DFT results

We ran optB88-vdW on NiWO4 [P2/c] ((010) plane strained biaxially by +1.5%) (remark: not the ground state) and found that its largest atomic spin magnetic moment is 1.567 Bohr magnetons. In experiments on unstrained NiWO4 (P2/c), the ordered moment is 2.25 μB (single crystal, for Ni, single-crystal neutron diffraction).

When CsNdS2 [P63/mmc] ((0001) plane strained biaxially by +1.5%) is calculated with HSE06, the largest atomic spin magnetic moment is 2.992 Bohr magnetons and the half-trace of the in-plane stress tensor (compression negative) is 1.279 GPa.

When hexagonal Gd2O3 [P-3m1] (-3.6% equibiaxial strain in (10-10), other strain components zero) is calculated with PBEsol, the largest atomic spin magnetic moment is 6.818 Bohr magnetons, the strain-induced change in total energy is 37.66 meV/atom and the half-trace of the in-plane stress tensor (compression negative) is -13.13 GPa.

When FeTaO4 [I-4m2] (-3.6% biaxial strain in the (001) plane, other dimensions held) is calculated with r²SCAN+rVV10 (remark: doubtful: the result may have an error that comes from the set-up or the analysis), the largest atomic spin magnetic moment is 3.841 Bohr magnetons. Measurements on unstrained FeTaO4 (P42/mnm) find an ordered moment of 2.96 μB (for Fe, 77 K).

We ran B3PW91 on CuCrO2 [Cmcm] and found that its largest atomic spin magnetic moment is 2.821 Bohr magnetons. Experiment gives CuCrO2 (R-3m) an ordered moment of 2.8 μB (single crystal, for Cr, 5 K, neutron diffraction).

When CaMnCr4Se8 [F-43m] is calculated with r²SCAN+rVV10, the largest atomic spin magnetic moment is 4.472 Bohr magnetons.

We ran HSE06 on K2MnCl4Br2 [I4/mmm] (+2.4% equibiaxial strain in (001), other strain components zero) and found that its largest atomic spin magnetic moment is 3.335 Bohr magnetons, its strain-induced change in total energy is 2.649 meV/atom and its half-trace of the in-plane stress tensor (compression negative) is 0.573 GPa.

We ran r²SCAN on Ba2FeSbO6 [Fm-3m] (remark: not the ground state) and found that its largest atomic spin magnetic moment is 4.066 Bohr magnetons.

When CuGeF6 [P-1] is calculated with sX-LDA, the largest atomic spin magnetic moment is 0.915 Bohr magnetons.

When CoNbO3 [R-3] is calculated with LDA (remark: not the ground state), the largest atomic spin magnetic moment is 1.946 Bohr magnetons.

When MnGe2SeTe2 [P3m1] is calculated with r²SCAN50 (remark: not the ground state), the largest atomic spin magnetic moment is 4.718 Bohr magnetons.

When CsRb2MnO4 [I-4] (on the lattice of CsRb2ReO4) is calculated with HSE06, the largest atomic spin magnetic moment is 1.657 Bohr magnetons.

We ran LDA on RbOsF6 [R-3m] and found that its largest atomic spin magnetic moment is 2.029 Bohr magnetons.

When MnNiF6 [R-3] is calculated with LDA+U, the largest atomic spin magnetic moment is 2.957 Bohr magnetons.

When NaFeI4 [I-4] is calculated with PBEsol+U, the largest atomic spin magnetic moment is 3.825 Bohr magnetons.

We ran HSE06 on CuMoF6 [R-3] (remark: doubtful) and found that its largest atomic spin magnetic moment is 1.669 Bohr magnetons.